{"formula": "Hg4SSeTe2", "sg": "P-42m, tetragonal", "xc": "DFT-PBEsol", "atomic volume [Å^3/atom]": 30.8}
{"formula": "Sc2Ge3Se6", "sg": "R3m, rhombohedral", "xc": "DFT (LDA)", "atomic volume [Å^3/atom]": 21.9}
{"formula": "CsTe2Se6", "sg": "R-3m, rhombohedral", "xc": "DFT-PBEsol", "atomic volume [Å^3/atom]": 34.3}
{"formula": "YC6", "sg": "Pm-3m", "xc": "rSCAN", "atomic volume [Å^3/atom]": 9.3}
{"formula": "BiAlSc2O6", "sg": "R3, rhombohedral", "xc": "PET-MAD-S 1.6 (machine-learned potential)", "atomic volume [Å^3/atom]": 11.5}
{"formula": "AlIn2As3", "sg": "I-4m2, tetragonal", "xc": "DFT-r2SCAN", "atomic volume [Å^3/atom]": 26.5}
{"formula": "beta-SiC", "case": "+1.2% strain applied along the [001] axis", "expt.": "unstrained SiC (F-43m): volume = 10.35 Å³/atom (diffraction)", "xc": "RPBE", "atomic volume [Å^3/atom]": 10.7}
{"formula": "SrCaTi2O6", "sg": "P4/mmm", "xc": "rigid-ion Morse (force field)", "atomic volume [Å^3/atom]": 11.7}
{"formula": "SnPbSeTe", "sg": "P4/mmm, tetragonal", "case": "biaxially strained by +3% in the (001) plane", "xc": "DFT-PBE", "atomic volume [Å^3/atom]": 33.4}
{"formula": "ZnS", "sg": "P3m1, trigonal", "expt.": "ZnS (4-layer polytype, P63mc): volume = 19.81 Å³/atom (diffraction)", "xc": "PET-OMat-S (machine-learned potential)", "atomic volume [Å^3/atom]": 20.2}
{"formula": "Ir4Cd", "sg": "R-3m", "case": "+1.5% biaxial strain in the (0001) plane", "xc": "vdW-DF", "atomic volume [Å^3/atom]": 16.3}
{"formula": "Li5MgP", "sg": "P4/mmm, tetragonal", "xc": "PET-OMat-S (machine-learned potential)", "atomic volume [Å^3/atom]": 18.5}
{"formula": "LaAl", "sg": "Pm-3m, cubic", "xc": "PET-OMat-S (machine-learned potential)", "atomic volume [Å^3/atom]": 27.5}
{"formula": "Hf4SO7", "sg": "P1", "case": "+2% uniaxial strain along [010]", "xc": "DFT (LDA)", "atomic volume [Å^3/atom]": 11.6}
{"formula": "TaSiCSn", "sg": "P3m1, trigonal", "case": "under 15 GPa pressure", "xc": "CHGNet 0.3.0 (machine-learned potential)", "atomic volume [Å^3/atom]": 15.5}
{"formula": "HfSn3Se8", "sg": "P-3m1", "xc": "PET-OMat-S+D3(BJ) (machine-learned potential)", "atomic volume [Å^3/atom]": 25.5}
{"formula": "VTiTa2C4", "sg": "P2/m, monoclinic", "xc": "PET-OMat-S (machine-learned potential)", "atomic volume [Å^3/atom]": 10.5}
{"formula": "AlCuAgPt", "sg": "Pmmm, orthorhombic", "case": "+0.5% strain applied along the [010] axis", "xc": "optB88-vdW", "atomic volume [Å^3/atom]": 15.1}
{"formula": "ζ-Mn2N", "sg": "Pbcn, orthorhombic", "case": "+2.4% strain applied along the [001] axis", "xc": "PET-OMat-S (machine-learned potential)", "atomic volume [Å^3/atom]": 9.9}
{"formula": "K2Na3F5", "sg": "I4/mmm", "xc": "DFT-r2SCAN", "atomic volume [Å^3/atom]": 15.2}
{"formula": "cubic perovskite NbNaO3", "expt.": "volume = 12.24 Å³/atom (diffraction)", "xc": "PET-OMat-S (machine-learned potential)", "atomic volume [Å^3/atom]": 12.9}
{"formula": "InYSc4N6", "sg": "Pm, monoclinic", "xc": "MACE-MPA-0 (machine-learned potential)", "atomic volume [Å^3/atom]": 12.3}
{"formula": "GeSi5C6", "sg": "P3m1, trigonal", "xc": "DFT-PBE", "atomic volume [Å^3/atom]": 10.8}
{"formula": "Ni3Pd3Rb4S8", "sg": "C2, monoclinic", "xc": "DFT-PBE", "atomic volume [Å^3/atom]": 24.8}